DFT results

Compound; Symmetry; Case; Functional; Remark; Result; measured
Nb2C; P-3m1; (01-13) surface plane; r2SCAN+rVV10; -; surface energy 3.09 J/m²; -
NiPtO3; P21/c; -; r2SCAN+U; -; bulk modulus 218 GPa; -
Hf21TlC14Sb13N; R3; -; r2SCAN; -; "density 9.16 g/cm³; energy above competing phases 53 meV/atom; cohesive energy 6.42 eV/atom; states at Fermi level 0.20 per eV per atom"; -
Sn2O; Ibam; -; r2SCAN; -; formation energy -0.64 eV per atom; -
K2BeC6H3; P-3c1; -; r2SCAN+rVV10; -; volume 12.7 Å³ per atom; -
Li8Ag32AuF39; P4; -; r2SCAN; -; "density 7.04 g/cm³; energy above competing phases 46 meV/atom; cohesive energy 3.27 eV/atom"; -
Ba3BeO3(O2); Pma2; -; PBEsol; -; "shear modulus 26 GPa; Young's modulus 68 GPa"; -
TiO2; P-31m; -; r2SCAN; -; "density 4.30 g/cm³; energy above competing phases 65 meV/atom; cohesive energy 6.72 eV/atom"; "TiO2 (phase not stated): cohesive energy 6.59 eV per atom (atomization enthalpy at 298 K, from measured heats, thermochemical cycle); TiO2 (rutile, P42/mnm): density 4.28 g/cm³"
GaAlAs2O8; P-1; -; HSE06; -; calculated band gap 3.61 eV; -
Y3Th; Pnma; -; r2SCAN; -; "density 6.27 g/cm³; cohesive energy 4.50 eV/atom"; -
Nb11VB23H; P1; -; r2SCAN; -; "energy above competing phases 25 meV/atom; states at Fermi level 0.28 per eV per atom"; -
Ca2As2O5; Pnma; -; r2SCAN; -; volume 14.7 Å³ per atom; -
Al2O2(TeO3); P-1; -; DD-RSH-CAM with spin-orbit coupling; -; calculated excess of the least direct gap over the band gap by DD-RSH-CAM 0.34 eV; -
Cs3BiSe4; P21/c; -; r2SCAN+rVV10; -; "shear modulus 7 GPa; Young's modulus 18 GPa"; -
Zr2Pt2N; P-3m1; -; r2SCAN; -; bulk modulus 166 GPa; -
rosiaite-type CaSb2O6; -; (0001) surface plane, another cut; r2SCAN; may be polar; surface energy 2.23 J/m²; -
TlCd2O2(BO3); Pbam; -; r2SCAN; -; volume 12.8 Å³ per atom; -
Pd2ZnSi; P21; -; r2SCAN; -; formation energy -0.55 eV per atom; -
SmNiO3; Pnma; -; r2SCAN+U; -; volume 10.9 Å³ per atom; volume 10.96 Å³/atom (diffraction)
CsGaS2-mC16; C2/c; -; HSE06; -; "calculated least direct gap 4.30 eV; calculated band gap with spin-orbit coupling 4.29 eV"; -
Ca3Be4P4F2; I4/mmm; carriers: holes; HSE06 with spin-orbit coupling where it matters, at 300 K; -; density-of-states mass of the holes in HSE06 2.50 mₑ; -
Ta3WSe8; Cm; compare: mixture; LDA against the same mixture relaxed again; -; energy in LDA above the mixture of its competing phases 4 meV per atom; -
Mg2Zr3N5; P63/mmc; (0001) surface plane; r2SCAN; -; adsorption energy of H by r2SCAN -1.13 eV; -
Na2Pt8P; Amm2; (010) surface plane; r2SCAN; -; surface energy 1.35 J/m²; -